{"compound": "FeGa3", "space_group": "P4_2/mnm, tetragonal", "system": "+2% biaxial strain in the (001) plane", "method": "GGA-PBE", "average volume per atom [Å3/atom]": 16.5, "experiment": "unstrained FeGa3 (P42/mnm): volume = 16.12 Å³/atom (diffraction)"}